PBEsol run on C3Si5 (space group R3m) finished: volume = 12.1 Å³/atom
PBE run on MoN2W (space group Cm) finished: volume = 10.2 Å³/atom
PET-MAD-S 1.6 (machine-learned potential) run on C2MoSi (space group P3m1) finished: volume = 11.6 Å³/atom
MACE-MPA-0+D3(BJ) (machine-learned potential) run on Na2O4SnZn (space group C2221) finished: volume = 15.0 Å³/atom
rev-vdW-DF2 run on CrS4Ta (space group P-6m2) finished: volume = 17.7 Å³/atom
LDA run on zinc blende HgTe finished: volume = 33.2 Å³/atom; vs experiment: volume = 33.50 Å³/atom (diffraction)
LDA run on ZnTe (space group P6422), +2.25% biaxial strain in the (0001) plane finished: volume = 25.3 Å³/atom; vs experiment: unstrained ZnTe (F-43m): volume = 28.08 Å³/atom (diffraction)
optB88-vdW run on Pd (space group Fm-3m) finished: volume = 15.2 Å³/atom; vs experiment: volume = 14.75 Å³/atom (diffraction)
PBEsol run on ZnCu2P2 (space group I4/mmm) finished: volume = 14.2 Å³/atom
EAM (force field) run on Fe6NiPt (space group P4/mmm), -1.5% uniaxial strain along [100] finished: volume = 11.5 Å³/atom
SevenNet-0 (machine-learned potential) run on NiAl2 (space group P-3m1) finished: volume = 13.8 Å³/atom
LDA run on AgBr (space group Fm-3m) finished: volume = 21.8 Å³/atom; vs experiment: volume = 24.07 Å³/atom (diffraction)